MnCo in Pm$\bar{3}$m (under biaxial strain of +3.6% in the (110) plane) was studied in PBEsol, where its lowest optical-branch frequency at the BZ center (negative for an imaginary mode) equals 224.6 cm^-1.

Within PET-OMat-S (machine-learned potential), Ni$_{5}$Ag in Cmmm is found to have a formation enthalpy of 0.2 eV per atom.

AlB2-type HfB2 in P6/mmm was studied in PET-MAD-S 1.6 (machine-learned potential) (remark: without LO-TO splitting), where its highest-frequency Γ mode without LO–TO splitting equals 760 cm^-1.

gamma-Ge$_{3}$N$_{4}$ (under uniaxial strain of +3% in the [111] direction, other dimensions fixed) was studied in PBEsol+D3(BJ), where its calculated smallest direct gap equals 1.841 eV.

Within PBEsol, LuGaO3 in R32 is found to have a lowest optical-branch frequency at the BZ center (negative for an imaginary mode) of 121.5 cm^-1, a direction-averaged optical dielectric constant of 4.521, a κ$_{l}$,avg (300 K) of 3.958 W/(m·K), a κ$_{lat}$ ⊥ c at 300 K of 4.214 W/(m·K), a κ$_{L}$,c(300 K) of 3.448 W/(m·K) and a directionally averaged lattice thermal conductivity at 300 K without isotope scattering of 3.961 W/(m·K).

Within r²SCAN+SOC, PdSbAs in Pmn2$_{1}$ (under biaxial strain of +1.6% in the (001) plane) is found to have a N(E) within ~0.2 eV of E$_{F}$ of 0.358 states/eV per atom, a strain-induced change in total energy of 6.559 meV atom⁻¹ and a ⟨σ$_{∥}$⟩ (tension positive) of 3.022 GPa.

Within LDA, B20 PtAl in P213 (+1.2% uniaxial strain along [111]) is found to have a calculated electronic band gap of 0.0 eV. When unstrained PtAl (cubic chiral B20 (FeSi type), P213) is measured, the band gap is 0 eV (metallic, no gap).

Within HSE06+D3(BJ), BiSbAs$_{2}$ in R3m is found to have a cell volume per atom of 26 Å³ per atom.

Li$_{2}$Mg$_{2}$TlGaO$_{6}$ in C2 was studied in PBEsol (remark: without LO-TO splitting), where its highest-frequency Γ mode without LO–TO splitting equals 574 cm^-1.

Y$_{2}$S$_{2}$Se in Immm was studied in PET-OMAD-S (machine-learned potential), where its formation enthalpy equals -2.1 eV per atom.

Within r2SCAN, NbPd$_{5}$Zn in P4/mmm is found to have a lattice parameter along the a axis of 3.981 angstrom, a length of lattice vector c of 6.911 angstrom, a density ρ of 10.47 g/cm^3 and a mean nearest-neighbour distance of 2.594 angstrom.

Within r²SCAN+D3(BJ)-ATM+SOC, α-YSF is found to have a cell volume per atom of 16 Å³ per atom. As measured, YSF (P63/mmc) has a volume of 19.75 Å³/atom (diffraction).

zinc-blende ZnSe in F-43m was studied in r2SCAN (remark: doubtful), where its κ$_{l}$,avg (300 K) equals 19.59 W/(m·K) and its directionally averaged lattice thermal conductivity at 300 K without isotope scattering equals 20.80 W/(m·K). In the lab, ZnSe (F-43m) shows a thermal conductivity of 18 W/(m K) (cubic, single crystal).

Within PET-OMat-S (machine-learned potential), Mg2CdSe2Te in Cmc21 is found to have a formation enthalpy of -0.9 eV per atom.

HfPt$_{8}$ in I4/mmm was studied in r²SCAN-L, where its N(E) within ~0.2 eV of E$_{F}$ equals 0.953 states/eV per atom.

VMnIrPt in Pmmm was studied in WC (remark: doubtful), where its calculated electronic band gap equals 0.0 eV.

Within r2SCAN, ordered Ba$_{0.5}$Sr$_{0.5}$CdSi$_{0.75}$Ge$_{0.25}$ in I4mm is found to have a lowest optical-branch frequency at the BZ center (negative for an imaginary mode) of 65.37 cm^-1.

C16 Zr2Ni in I4/mcm was studied in HSE12s, where its lowest optical-branch frequency at the BZ center (negative for an imaginary mode) equals 127.4 cm^-1.

Within MS-PBEl, ZnRh$_{2}$In in Fm$\bar{3}$m is found to have a calculated electronic band gap of 0.0 eV.

Within r2SCAN, ordered Ba$_{1.5}$Sr$_{0.5}$BeAs$_{2}$ in Cm is found to have a density ρ of 4.579 g/cm^3, a mean nearest-neighbour distance of 2.658 angstrom, a lattice parameter along the a axis of 18.33 angstrom, a unit cell dimension b of 4.208 angstrom, a length of lattice vector c of 7.688 angstrom and a ∠(a, c) of the conventional cell of 90.63 deg.

Within HSE06, Hf$_{3}$Sc$_{3}$Ru$_{4}$Ga$_{2}$ in I4/mmm is found to have a polycrystalline longitudinal sound velocity of 5.305 km/s, a polycrystalline transverse sound velocity of 3.085 km/s and a Debye temperature from elastic wave velocities of 394.8 K.

Within PBEsol, GeSi5C5Sn in P3m1 (+0.8% biaxial strain in the (0001) plane) is found to have a lowest optical-branch frequency at the BZ center (negative for an imaginary mode) of 67.19 cm^-1.

B5As2Sb3 in Imm2 was studied in LDA, where its m$_{e}$* equals 0.29 m_e.

HfTaWMo in Cmm2 (keeping the TiTaWMo lattice) was studied in r2SCAN, where its ρ(300 K) equals 14 μΩ cm.